Computed values

| compound | symmetry | system | theory | remark | average volume per atom [A^3/atom] | experimental value |
|---|---|---|---|---|---|---|
| ordered W₀.₅Mo₀.₅Si₂ | P2 | -3% (001) biaxial strain | PET-OMat-S (machine-learned potential) | - | 13.1 | - |
| ordered Si₀.₅Ge₀.₅ | P6₃/mmc | - | r²SCAN | - | 17.9 | - |
| rock-salt PbTe | Fm-3m | +1% uniaxial strain along [001] | optB88-vdW | - | 37.2 | unstrained PbTe (Fm-3m): volume = 33.61 Å³/atom (298 K, diffraction) |
| AlPb₂NbO₆ | I4mm | ordered, space group Amm2, 100% unlike pairs | SevenNet-0+D3(BJ) (machine-learned potential) | - | 12.3 | - |
| Co₂NiGaN | P4/mmm | - | BLYP | - | 11.2 | - |
| SnSb₇ | R3m | +1% uniaxial deformation along [11-20] | GGA-PBE | - | 31.7 | - |
| AuGaAl | F-43m | +1.5% (001) biaxial strain | SevenNet-0 (machine-learned potential) | - | 19.2 | - |
| Bi-II | - | - | DFT-LDA | doubtful: this method may have relaxed the cell to another structure than the given one | 31.8 | Bi (R-3m): volume = 35.07 Å³/atom (78 K, diffraction) |
| rutile-type IrO₂ | - | -2% uniaxial deformation along [110] | r2SCAN+SOC | - | 10.5 | unstrained IrO2 (P42/mnm): volume = 10.68 Å³/atom (diffraction) |
| ordered In₀.₅Al₀.₅P | P3m1 | - | PET-MAD-S 1.6 (machine-learned potential) | - | 23.0 | - |
| ordered CdS₀.₅Se₀.₅ | P3m1 | +0.75% uniaxial deformation along [0001] | GGA-PBE | - | 28.0 | - |
| TaNbC2 | P-6 | at 8 GPa | PET-MAD-S 1.6 (machine-learned potential) | - | 11.9 | - |